DFT results

At the MACE-MPA-0 (machine-learned potential) level, rhombohedral InGaSc2O6 (R3, rhombohedral) shows a bulk modulus of 162 GPa.
At the DFT-PBEsol level, trigonal LiNbO3 shows a bulk modulus of 116 GPa. In experiments on it, the bulk modulus is 112 GPa.
At the PBE+D3(BJ) level, hexagonal NbMoSe2Te2 (P-6m2, hexagonal) shows a bulk modulus of 55 GPa.
According to PET-MAD-S 1.6 (machine-learned potential), tetragonal AlInGa6As8 (I-42m, tetragonal) has a bulk modulus of 62 GPa.
According to MACE-MPA-0 (machine-learned potential), monoclinic ScMnAu4 (C2/m, monoclinic) has a bulk modulus of 121 GPa.
According to MACE-MPA-0 (machine-learned potential), monoclinic TaVNbTe6 (Cm, monoclinic) has a bulk modulus of 33 GPa.
According to GFN1-xTB (tight binding), cubic BP has a bulk modulus of 163 GPa. In the lab, it shows a bulk modulus of 173 GPa (zinc blende, elastic measurements).
At the PET-OMat-S (machine-learned potential) level, monoclinic HfNiGeSi (P2_1/m, monoclinic) shows a bulk modulus of 128 GPa.
At the PBE+D3(BJ) level, rhombohedral InGaSeTe (R3m, rhombohedral) shows a bulk modulus of 26 GPa.
According to DFT-PBE, triclinic Ge2SnSiO8 (P1, triclinic) has a bulk modulus of 16 GPa.
According to DFT-PBEsol, rhombohedral Al2CO (R3m, rhombohedral) has a bulk modulus of 149 GPa.
According to MEAM (force field), Co3Pd (Pmmm) has a bulk modulus of 251 GPa.